Computed values

compound & symmetry & system & method & remark & result & measured \\
\hline
MoAu2Cu & P4/mmm & - & PBEsol & - & formation energy 0.1 eV atom⁻¹ & - \\
MgScIrSn & F-43m & - & WC & - & computed lowest direct bandgap 0.884 eV & - \\
Ta2TiSb & P4_2/mmc & - & HSE06 & - & formation energy -0.3 eV atom⁻¹ & - \\
CuNiHf & I4mm & - & r²SCAN & - & lowest zone-centre optic mode frequency (negative when imaginary) 168.4 cm⁻¹ & - \\
AuLuSrSTe2 & Cmcm & - & r²SCAN & doubtful & electron band mass 0.61 mₑ & - \\
CdLiCsSe2 & I-4m2 & - & HSE06 & - & formation energy -1.2 eV atom⁻¹ & - \\
MgC2 & P42/mnm & - & r²SCAN+rVV10 & - & lattice parameter a 3.930 Å; lattice parameter c 4.911 Å; D_calc 2.116 g/cm3; mean nearest-neighbor separation 1.549 Å; mean separation ⟨d⟩ between magnesium and its 2 closest neighbors 2.156 Å & a = 3.92, c = 5.02 Å (tetragonal), density 2.1 g/cm³ (tetragonal) \\
TlLiBr2 & Cmcm & - & LDA & - & electron band mass 0.44 mₑ & - \\
Ru4MoY3 & P4/mmm & - & PBEsol & - & formation energy -0.1 eV atom⁻¹ & - \\
Zr2SSeTe2 & P3m1 & +0.8% uniaxial strain parallel to [11-20] & rVV10 & - & volume per atom 28 A^3/atom & - \\
SnRhMnTi & F-43m & - & r²SCAN+rVV10 & - & formation energy -0.5 eV atom⁻¹ & - \\
AuNaS & Cmcm & - & HSE06 & - & computed VBM–CBM gap 3.0 eV & - \\
Ru2O3 & Immm & - & GFN1-xTB (tight binding) & - & K0 118 GPa & - \\
Ni3Ag2As & R-3m & - & PBEsol & - & formation energy -0.1 eV atom⁻¹ & - \\
Au2Tl2Se3S & Amm2 & +1.2% uniaxial strain parallel to [010] & PBEsol & - & volume per atom 26 A^3/atom & - \\
TlY2RbS4 & P-6m2 & - & PBEsol & - & harmonic average of the effective mass of holes over crystal directions 0.855 mₑ; Hill shear modulus 27.70 GPa; Hill-averaged Young's modulus 69.85 GPa; C11 86.46 GPa; C12 30.15 GPa & - \\
V3CrRu4 & Im-3m & - & PBEsol+SOC & - & total magnetic moment per atom 0.4 μ_B/atom & - \\
Ti3HfC2N2 & Cmmm & - & MACE-MPA-0 (machine-learned potential) & - & formation energy -1.4 eV atom⁻¹ & - \\
SrSiN2 & I-42d & - & PBEsol & without LO-TO splitting & top zone-centre optical mode 915 cm⁻¹ & - \\
Pt5TiP & P4/mmm & - & HSE06 & - & average DOS within approximately ±0.2 eV of the Fermi level 0.403 states/eV per atom & - \\
Cu2Ti4SbP5 & Fmm2 & - & r²SCAN & - & mean separation ⟨d⟩ between phosphorus and its 5 closest neighbors 2.555 Å & - \\
SnZn2SiAs4 & I-42m & under 1.5 GPa pressure & HSE06 & - & computed lowest direct bandgap 0.835 eV & - \\
hexagonal GeO2 & - & biaxially strained by +1.5% in the (0001) plane & LDA & without LO-TO splitting & top zone-centre optical mode 869 cm⁻¹ & unstrained GeO2 (P3121): highest zone-centre phonon 960 cm⁻¹ (Raman) \\
AuBiO4 & I-4 & - & mBEEF & - & volume per atom 17 A^3/atom & - \\